DFT results

Task: estimate the DFT-LDA result for CoPb$_2$S$_6$W (Fm-3m) (under 8 GPa).
Answer: largest atomic spin magnetic moment 0.492 μB

Task: estimate the DFT (PBEsol) result for Ba$_2$O$_6$ScTa (Pmm2).
Answer: a-axis length 4.084 Å, cell length b 8.274 Å, c-axis lattice parameter 4.091 Å, mass density 7.167 g/cm^3, average nearest-neighbor distance ⟨d$_{NN}$⟩ 2.155 Å and minimum distance from O to its nearest neighbors 1.949 Å

Task: estimate the r2SCAN meta-GGA result for LiIrGa2 (Fm-3m) (-3% biaxial strain in the (001) plane).
Answer: mass density 10.31 g/cm^3, average nearest-neighbor distance ⟨d$_{NN}$⟩ 2.611 Å, minimum distance from Ga to its nearest neighbors 2.611 Å, distance from gallium to the furthest atom in its first coordination sphere 2.611 Å and (001) out-of-plane strain 5.747 %

Task: estimate the rev-vdW-DF2 result for tin carbide (P6$_3$/mmc).
Answer: calculated energy gap 0.00 eV

Q: What does SevenNet-0 (machine-learned potential) give for 2H-gallium arsenide (-1.6% uniaxial deformation along [1-100])?
A: The strain energy per atom is 1.350 meV/atom and the uniaxial stress (tension positive) is -1.129 GPa.

Q: What does DFT (PBE) give for Co$_2$HfPt$_2$ (I4/mmm) (remark: doubtful: it includes the strain energy of another functional's geometry)?
A: The enthalpy of formation is -0.33 eV/atom.

Task: estimate the PBEsol+U result for SrEu (Cmmm).
Answer: DOS near E$_F$ (about ±0.4 eV) 1.132 states/eV per atom and largest atomic spin magnetic moment 6.842 μB

Q: What does rVV10 give for CrMo$_3$O$_{12}$ (Pm) (-1% uniaxial deformation along [010])?
A: The a-axis length is 3.999 Å, the cell length b is 3.612 Å, the c-axis lattice parameter is 14.04 Å, the mass density is 4.353 g/cm^3, the average nearest-neighbor distance ⟨d$_{NN}$⟩ is 1.744 Å and the minimum distance from O to its nearest neighbors is 1.579 Å.

Q: What does WC give for Sc3AlN4 (P-43m)?
A: The directionally averaged hole effective mass (harmonic mean) is 1.911 m₀.

Task: estimate the MACE-MPA-0 (machine-learned potential) result for KYMo2O6 (P4/mmm).
Answer: bulk modulus 154 GPa

Q: What does MACE-MPA-0 (machine-learned potential) give for Al$_2$InN$_3$ (Cmc2$_1$)?
A: The lowest zone-center optical phonon frequency (negative if imaginary) is 121.6 1/cm.

Task: estimate the PET-MAD-S 1.6 (machine-learned potential) result for ordered Sn$_{0.25}$Ge$_{0.75}$ (P3m1) (+1.5% shear, axes [1-100] and [11-20]) (remark: without LO-TO splitting).
Answer: highest optical phonon frequency at Γ 273 1/cm

Q: What does HSE06 hybrid DFT give for a sheet of CdCl2 (+1.6% biaxial strain in its plane)?
A: The calculated energy gap is 5.21 eV.

Q: What does PBE+D3(BJ) give for Ca$_3$Cl$_2$Ga$_2$O$_5$ (I4/mmm)?
A: The a-axis length is 3.829 Å, the c-axis lattice parameter is 23.14 Å, the mass density is 4.018 g/cm^3, the average nearest-neighbor distance ⟨d$_{NN}$⟩ is 2.221 Å, the minimum distance from Ca to its nearest neighbors is 2.401 Å and the distance from calcium to the furthest atom in its first coordination sphere is 2.894 Å.

Task: estimate the LDA (VWN) result for RhIrAl2 (P4/mmm) (on the lattice of RhCoAl2).
Answer: DOS near E$_F$ (about ±0.2 eV) 0.243 states/eV per atom and average v$_F$ 4.733 10⁵ m/s

Q: What does EAM (force field) give for Al$_4$NiPt$_3$ (R3) (-2.4% biaxial strain parallel to (0001))?
A: The strain energy per atom is 7.551 meV/atom and the average in-plane stress (σ$_{xx}$ + σ$_{yy}$)/2 (tensile > 0) is -3.426 GPa.

Task: estimate the r2SCAN meta-GGA result for Cu$_2$GaO$_4$Sc (P-3m1) (-3% biaxial strain parallel to (0001)).
Answer: lowest zone-center optical phonon frequency (negative if imaginary) 53.66 1/cm

Task: estimate the SevenNet-l3i5 (machine-learned potential) result for B$_4$Ga$_3$LaO$_{12}$ (R32).
Answer: G$_{Hill}$ 53.41 GPa, polycrystalline Young's modulus (Hill) 144.5 GPa, elastic stiffness c11 295.9 GPa, elastic stiffness c12 190.9 GPa, elastic stiffness c13 94.93 GPa and elastic stiffness c33 194.3 GPa

Q: What does DFT (PBEsol) give for GeO$_8$Si$_2$W (C2/m) (-0.5% uniaxial deformation along [010])?
A: The atomic volume is 9.2 Å3/atom.

Experimentally, HgIn2Se4 (I-4) has a density of 6.3 g/cm³ (defect chalcopyrite) and a = 5.764, c = 11.8 Å (defect chalcopyrite, 298 K).
Q: What does DFT (PBEsol) give for mercury indium selenide (I-4)?
A: The mass density is 6.291 g/cm^3, the average nearest-neighbor distance ⟨d$_{NN}$⟩ is 2.611 Å, the a-axis length is 5.846 Å, the c-axis lattice parameter is 11.53 Å and the ⟨d⟩ from the Hg site to its 4 NNs is 2.667 Å.

Task: estimate the HSE06@PBE result for HfO$_6$Sr$_2$Zr (P4/mmm).
Answer: calculated energy gap 5.37 eV

As measured, AlAs (F-43m) has a volume of 22.67 Å³/atom (diffraction).
Task: estimate the PBE+D3(BJ) result for SC16 aluminum arsenide.
Answer: atomic volume 20.9 Å3/atom

Q: What does MACE-MPA-0 (machine-learned potential) give for LaPd$_2$Sb$_2$ (P4/nmm) (-1% biaxial strain parallel to (100))?
A: The atomic volume is 23.1 Å3/atom.

Q: What does DFT (PBE) give for C$_2$TaZr (Pmm2) (-0.5% biaxial strain parallel to (010))?
A: The DOS near E$_F$ (about ±0.2 eV) is 0.659 states/eV per atom, the average v$_F$ is 3.202 10⁵ m/s, the strain energy per atom is 1.118 meV/atom and the average in-plane stress (σ$_{xx}$ + σ$_{yy}$)/2 (tensile > 0) is -2.794 GPa.